* wakefieldite (cerium vanadate): LDA volume 13.7 Å^3/atom [lab value: volume = 14.83 Å³/atom (diffraction)]
* tetragonal Au2Er in I4/mmm: B3LYP lattice parameter a 3.768 Å, lattice constant c 9.068 Å [lab value: a = 3.662, c = 8.92 Å (MoSi2 type)]